Simulation summary

Experimentally, CuBr (F-43m) has a volume of 23.09 Å³/atom (diffraction). According to GFN1-xTB (tight binding), zinc-blende copper monobromide has a volume of 24.5 Å³ per atom.
At the PBEsol level, rhombohedral LuInO<sub>3</sub> (space group No. 148) shows a volume of 13.2 Å³ per atom.
According to PBE, SiGe5N8 (space group Pm) has a volume of 12.4 Å³ per atom.
At the rev-vdW-DF2 level, rhombohedral BiSbSe<sub>3</sub> (space group No. 160) shows a volume of 28.7 Å³ per atom.
According to SevenNet-l3i5 (machine-learned potential), BaSrZr2O6 (space group R3m) has a volume of 15.1 Å³ per atom.
At the WC level, MgSnSe2 (space group P4/mmm) shows a volume of 24.4 Å³ per atom.
According to PET-MAD-S 1.6 (machine-learned potential), tetragonal IrPdGe (space group No. 129) has a volume of 15.7 Å³ per atom.
According to vdW-DF-cx, LiCrSSe (space group R3m) has a volume of 17.0 Å³ per atom.
At the PET-MAD-S 1.6+D3(BJ) (machine-learned potential) level, monoclinic Pb<sub>3</sub>SnI<sub>8</sub> (space group No. 10) shows a volume of 42.2 Å³ per atom.
Experimentally, TiAu (Pm-3m) has a volume of 17.23 Å³/atom (diffraction). According to PBEsol, B19 TiAu martensite has a volume of 16.2 Å³ per atom.
According to PET-MAD-S 1.6 (machine-learned potential), monoclinic Al<sub>3</sub>SbAs<sub>2</sub> (space group No. 8) has a volume of 25.0 Å³ per atom.
At the PET-OMat-S (machine-learned potential) level, cubic Ga<sub>4</sub>SbAs<sub>3</sub> (space group No. 215) shows a volume of 25.3 Å³ per atom.
At the PET-MAD-S 1.6 (machine-learned potential) level, orthorhombic stannic sulfide (space group No. 43) shows a volume of 28.2 Å³ per atom.
At the PET-OMAD-S+D3(BJ) (machine-learned potential) level, W2S3Se (space group Cm) shows a volume of 17.1 Å³ per atom.
According to PBE, rhombohedral Sr<sub>3</sub>CaSc<sub>2</sub>Ru<sub>2</sub>O<sub>12</sub> (space group No. 146) has a volume of 12.8 Å³ per atom.
At the MACE-MPA-0 (machine-learned potential) level, tetragonal K<sub>4</sub>NaCl<sub>5</sub> (space group No. 87) shows a volume of 30.9 Å³ per atom.